DFT results

We ran DFT (r2SCAN) on K5NaIn2NHS5 (P1) and found that its hole self-trapping energy is 0.83 eV and its depth of the self-trapped hole's level is 1.77 eV.
We ran DFT (r2SCAN) on Mo2N6Nb3Sc (P-6) and found that its formation energy is -1.2 eV/atom.
When Ba12PdS28Zn12Zr(1 1 0) (I4/m) is calculated with DFT (r2SCAN), the surface energy is 0.6 J/m2.
We ran DFT (r2SCAN) on Al7Ti5 (C2/m) and found that its volume is 16 Å³/atom.
When GaLa3N(0 1 1) (Cmcm) is calculated with DFT (r2SCAN), the work function is 2.6 eV.
We ran DFT (r2SCAN) on a dilute Cu solute in Ti7C6 (R-3m) and found that its change of volume by one atom of Cu is -3.1 Å³ and its excess of the heat at saturation over that from the element is 0.00 eV.
We ran DFT-PBEsol on Ta3WNi2N (Fd-3m) and found that its volume is 13 Å³/atom.
When CdCl2 (R-3m) is calculated with r2SCAN0, the theoretical band gap is 6.2 eV. In experiments on it, the band gap is 6.4 eV (single crystal, near-normal-incidence reflectance).